Computed values

With DFT (PBE), we obtain for BaPd3NiC (space group No. 62) a volume of 16.7 Å³/atom.
Calculations on ordered Sn0.125Si0.875 (space group No. 38) with DFT-LDA yield a volume of 21.0 Å³/atom.
With MACE-MPA-0 (machine-learned potential), we obtain for GeBiInTe4 (space group No. 119) a volume of 33.0 Å³/atom.
Calculations on Fe2CoNi2 (space group I4mm) with DFT (PBEsol) yield a volume of 10.9 Å³/atom.
With PBE+D3(BJ), we obtain for TaNb3S4Se4 (space group No. 156) (+2.4% biaxial strain parallel to (0001)) a volume of 20.7 Å³/atom.
Calculations on ordered W0.25Mo0.75O3 (space group No. 6) (+1.2% biaxial strain parallel to (001)) with rVV10 yield a volume of 13.0 Å³/atom.
When CoFe (Pm-3m) is measured, the volume is 11.66 Å³/atom (diffraction). Calculations on CoFe (space group No. 187) with PET-OMat-S (machine-learned potential) yield a volume of 10.0 Å³/atom.
With DFT (PBEsol), we obtain for BaCaHf2O6 (space group Imm2) a volume of 13.5 Å³/atom.
With MACE-MPA-0+D3(BJ) (machine-learned potential), we obtain for Al2GeO5 (space group Pnma) a volume of 11.2 Å³/atom.
With r2SCAN meta-GGA, we obtain for Li4Ru3NiO8 (space group No. 166) a volume of 9.2 Å³/atom.
Calculations on Y2Sc3N5 (space group C2/m) (+0.75% biaxial strain in the (001) plane) with MACE-MPA-0+D3(BJ) (machine-learned potential) yield a volume of 12.8 Å³/atom.
Calculations on Ag2Li4BiSb (space group No. 129) (+1% strain applied along the [100] axis) with DFT (PBEsol) yield a volume of 17.8 Å³/atom.
Calculations on β-GaAlO3 with SevenNet-0 (machine-learned potential) yield a volume of 10.2 Å³/atom.
Calculations on TaVN2 (space group No. 25) with DFT (PBE) yield a volume of 9.9 Å³/atom.
In the lab, LiAg (Pm-3m) shows a volume of 15.90 Å³/atom (diffraction). Calculations on LiAg (space group No. 156) with PET-OMat-S (machine-learned potential) yield a volume of 17.4 Å³/atom.
With DFT-LDA, we obtain for WGe2SiO8 (space group No. 12) a volume of 9.3 Å³/atom.